Calculated properties

Task: estimate the GGA-PBEsol result for a (11-20) slab of PtAs (platinum arsenide) (P6_3/mmc, no. 194) (7.8 Å film).
Answer: surface energy 0.7 J/m²

Q: What does GGA-PBE give for the (0001) surface of C40 CrSi2 (P6222) (10.6 Å film) (remark: doubtful)?
A: The mean distance to the nearest neighbour is 2.407 Å, the distance between the film's outermost nuclei is 8.584 Å and the shortest distance between two atoms is 2.339 Å.

Q: What does GGA-PBE give for a (11-20) slab of ScAlN2 (scandium aluminum nitride) (R-3m, no. 166) (9.2 Å film)?
A: The electron affinity is 2.8 eV.

Task: estimate the RPBE result for PdCoO2 delafossite (remark: doubtful).
Answer: density of states within about 0.2 eV of the Fermi level 0.230 states/eV per atom

Task: estimate the GGA-PBE result for zinc-blende GaAs (F-43m).
Answer: density 5.068 g/cm³, mean distance to the nearest neighbour 2.488 Å and mean distance from Ga to its 4 nearest neighbours 2.488 Å
Experiment gives it a density of 5.32 g/cm³ (cubic, 298 K).

Task: estimate the EAM (force field) result for Co2Ni2Cu (Immm) (remark: without LO-TO splitting).
Answer: highest zone-center phonon 300 cm⁻¹

Task: estimate the WC result for a (11-20) slab of BaPbH6 (barium lead hydride) (R-3m, no. 166) (3.6 Å film).
Answer: computed band gap 0.9 eV

Q: What does PBE+D3(BJ) give for a 2D slab of InSbSeTe2 (R3m, no. 160) (1 layer)?
A: The formation energy is -0.2 eV per atom.

Q: What does GGA-PBE give for a neutral O vacancy (3-fold site) in Cu2CdSnO4 (P312) (24-atom cell, from the pure elements) (remark: doubtful: it includes the strain energy of another functional's geometry)?
A: The formation energy is 3.0 eV.

Q: What does GGA-PBEsol give for Si substituting for Ge in hexagonal-diamond Ge (P63/mmc) (1 in 36)?
A: The substitution energy is 0.1 eV.

Q: What does GGA-PBE give for Ga substituting for Al in V-Al compound V3Al (Pm-3n, no. 223) (1 in 8)?
A: The substitution energy is -0.1 eV.

Task: estimate the PBE+D3 result for Pb substituting for Bi (site 2 of 4) in a sheet of Bi4SSe5 (1 in 8) (remark: doubtful: the moment doesn't fit the electron count, so bands are partly filled on this k-mesh).
Answer: net spin moment of the cell 0.738 μB and largest spin moment on one atom 0.077 μB

Q: What does PBE+D3(BJ) give for a 2D slab of MoVS4 (molybdenum vanadium sulfide) (Pmmn, no. 59) (1 layer)?
A: The mean distance to the nearest neighbour is 2.357 Å, the height between the outermost atoms is 3.069 Å, the lattice constant a is 3.149 Å and the lattice constant b is 5.470 Å.

Q: What does rVV10 give for a neutral Ge vacancy (site 1 of 4) in Ge4S2SeTe (Pm) (32-atom cell)?
A: The mean outward shift of the defect site's first shell of neighbours is -0.139 Å and the largest shift of a host atom is 0.211 Å.

Task: estimate the r²SCAN result for a neutral vacancy on the In sublattice in InBTeF4 (F-43m, no. 216) (28-atom cell, from the pure elements).
Answer: formation energy 3.3 eV

Task: estimate the LDA result for Sn substituting for In in ScZnInO4 (scandium zinc indium oxide) (R3m, no. 160) (1 in 4).
Answer: computed widest gap near the Fermi level 1.432 eV and computed gap between filled and empty levels 0.000 eV

Task: estimate the GGA-PBE result for Ga4Al2As5Sb (P3m1, no. 156).
Answer: lattice constant a 4.107 Å and lattice constant c 20.39 Å

Q: What does GGA-PBEsol give for the (11-20) surface of TaNbCN (R-3m) (7.8 Å film)?
A: The surface energy is 3.0 J/m².

Q: What does HSE06@PBE give for hexagonal CdTe(10-10) (4.0 Å film)?
A: The computed smallest direct gap is 2.480 eV.
Experiment gives CdTe (P63mc) a band gap of 1.47 eV (film, UV-Vis absorption).

Task: estimate the MACE-MPA-0 (machine-learned potential) result for a neutral Ir-on-Mo antisite in Ti2MoIrSi4 (titanium molybdenum iridium silicide) (Pm, no. 6) (32-atom cell, from the pure elements).
Answer: formation energy -0.1 eV

Q: What does LDA give for a (100) slab of Co2NiSi6 (cobalt nickel silicide) (I4/mmm, no. 139) (3.8 Å film)?
A: The density of states within about 0.2 eV of the Fermi level is 0.483 states/eV per atom.

Task: estimate the GGA-PBEsol result for orthorhombic NiGe(001) (5.7 Å film).
Answer: work function 4.4 eV

Q: What does GGA-PBEsol give for Ge3Sn(110) (C2/m, no. 12) (11.9 Å film, hydrogen-capped)?
A: The computed band gap is 0.4 eV.

Task: estimate the WC result for SnSi7C6Ge2 (Pm) (remark: doubtful: it includes the strain energy of another functional's geometry).
Answer: formation energy 0.2 eV per atom